VLiN₂ (space group R3̄m)
functional: HSE
computed lowest direct bandgap: 0.27 eV

AlScF₆ (space group Fm3̄m)
functional: HSE
computed lowest direct bandgap: 9.20 eV
volumetric mass density: 2.77 g/cm3
E_hull (compound itself excluded from the hull): -7 meV per atom

CuAu-ordered copper indium sulfide
functional: HSE
computed lowest direct bandgap: 1.20 eV
volumetric mass density: 4.67 g/cm3
E_hull (compound itself excluded from the hull): -81 meV per atom
expt.: CuInS2 (chalcopyrite, I-42d): density 4.74 g/cm³ (298 K); CuInS2 (I-42d): band gap 1.56 eV (powder, optical transmission)

Mo₂SnPbS₆ (space group Pc)
functional: HSE
computed lowest direct bandgap: 1.06 eV

HgTlSbTe₃ (space group Cmc2₁)
functional: HSE
computed lowest direct bandgap: 0.95 eV

NiPS (space group P2₁/c)
functional: HSE
computed lowest direct bandgap: 1.64 eV

MgS2O7 (space group C2)
functional: HSE
computed lowest direct bandgap: 7.73 eV
volumetric mass density: 2.32 g/cm3

YLa₃N₂Te₃ (space group Cm)
functional: r2SCANh
computed lowest direct bandgap: 2.07 eV
volumetric mass density: 6.00 g/cm3
E_hull (compound itself excluded from the hull): 42 meV per atom

Ni₃Ba₄O₉ (space group C2)
functional: r2SCAN+U
computed lowest direct bandgap: 1.68 eV

LiPF6 (space group R-3)
functional: GGA-PBE
computed lowest direct bandgap: 7.58 eV

HfAg₂S₃ (space group C2/c)
functional: HSE
computed lowest direct bandgap: 1.25 eV

ThIn₂F₆ (space group P1)
functional: HSE
computed lowest direct bandgap: 3.20 eV
volumetric mass density: 5.38 g/cm3